Simulation summary

When TiO2-II (under uniaxial strain of -0.8% in the [001] direction) is calculated with MACE-MPA-0 (machine-learned potential) (remark: without LO-TO splitting), the ω_max(Γ) is 794 cm-1. In the lab, unstrained TiO2 (rutile, P42/mnm) shows a highest zone-centre phonon of 826 cm⁻¹ (Raman-active B2g mode).

We ran DFT (LDA) on tetragonal SiS2 (+1.5% (001) biaxial strain) (remark: without LO-TO splitting) and found that its ω_max(Γ) is 546 cm-1. In the lab, unstrained SiS2 (bulk chain structure of edge-sharing tetrahedra, Ibam) shows a highest zone-centre phonon of 630 cm⁻¹ (Raman).